| Compound | Symmetry | System | Theory | Remark | Result | experiment |
|---|---|---|---|---|---|---|
| rhombohedral Y$_2$TeS | R3m, rhombohedral | - | DFT-LDA | - | longitudinal speed of sound in a polycrystal 5.205 km/s; transverse speed of sound in a polycrystal 2.998 km/s; elastic Debye temperature 346.9 K | - |
| triclinic C$_{12}$H$_{11}$Cl$_3$CoN$_6$ | P$\bar{1}$, triclinic | at a pressure of 1 GPa | r2SCAN+D3(BJ) | doubtful: two programs disagree under rVV10 | lattice constant a 6.447 Å; lattice constant b 9.617 Å; lattice constant c 12.12 Å; shortest distance from Cl to its first shell of neighbours 2.000 Å; longest distance from Cl to its first shell of neighbours 2.512 Å | C12H11Cl3CoN6 (P-1): a = 6.717, b = 9.674, c = 12.513 Å (single crystal, 100 K, single-crystal X-ray diffraction, on the paper's own axes) |
| monoclinic SnC$_2$O$_4$ | C2/c, monoclinic | -1% equibiaxial strain in (001) | r2SCAN+rVV10 | - | volume 13.0 Å³ per atom | - |
| tetragonal Cr$_2$B | - | +2% axial strain along [001] at fixed cross-section | HSE06 hybrid DFT | - | theoretical band gap 0.00 eV | unstrained Cr2B (tetragonal, I4/mcm): band gap 0 eV (metallic, no gap) |
| monoclinic Pb$_4$Cd$_2$Te$_5$Se | C2/m, monoclinic | - | SevenNet-l3i5 (machine-learned potential) | - | volume 32.3 Å³ per atom | - |
| Ru3MoN2 | P3m1 | - | PET-MAD-S 1.6 (machine-learned potential) | - | lowest optical phonon at the zone centre (negative if imaginary) -60.12 cm⁻¹ | - |
| rhombohedral KErO$_2$ | R$\bar{3}$m, rhombohedral | ε_[0001] = +0.8%, uniaxial | DFT (PBEsol) | - | lattice constant c 18.55 Å | unstrained KErO2 (R-3m): a = 3.43, c = 18.58 Å (diffraction) |
| tetragonal Mg$_4$VO$_5$ | I4/m, tetragonal | uud spin arrangement | DFT (PBEsol) | - | net magnetic moment 0.10 μB per atom | - |
| tetragonal SrRu$_2$SiP | I4mm, tetragonal | - | PET-OMat-S (machine-learned potential) | - | lowest optical phonon at the zone centre (negative if imaginary) 116.8 cm⁻¹ | - |
| trigonal NiTe$_2$O$_6$F$_2$ | P$\bar{3}$, trigonal | with the lattice vectors of PtTe$_2$O$_6$F$_2$ | HSE06 hybrid DFT | - | net magnetic moment 0.18 μB per atom | - |
| Xe | P63/mmc | - | HSE06+D3 | - | bulk modulus 2 GPa | bulk modulus 4.3 GPa (hcp) |
| tetragonal Lu$_2$Mn$_2$O$_3$Se$_2$ | I4/mmm, tetragonal | - | PET-OMat-S (machine-learned potential) | not the ground state | elastic constant C44 0.46 GPa; Poisson's ratio (Hill average) 0.410; longitudinal speed of sound in a polycrystal 3.770 km/s; transverse speed of sound in a polycrystal 1.472 km/s; elastic Debye temperature 194.1 K | - |
| CdSiF6 | R-3 | - | WC | without LO-TO splitting | highest zone-center phonon frequency 713 cm⁻¹ | - |
| trigonal PbCd$_2$SSe$_2$ | P3m1, trigonal | with the lattice vectors of PbGe$_2$SSe$_2$ | DFT (PBEsol) | - | mean distance to the nearest neighbour 2.796 Å; mean distance from the Cd site to its 6 nearest neighbours 2.773 Å | - |
| tetragonal LiFe$_2$B$_2$ | I4/mmm, tetragonal | - | SevenNet-l3i5 (machine-learned potential) | - | bulk modulus 159 GPa | - |
| tetragonal Co$_2$CuIn$_2$ | I4/mmm, tetragonal | ε_[100] = -2.4%, uniaxial | DFT (PBEsol) | - | net magnetic moment 0.60 μB per atom | - |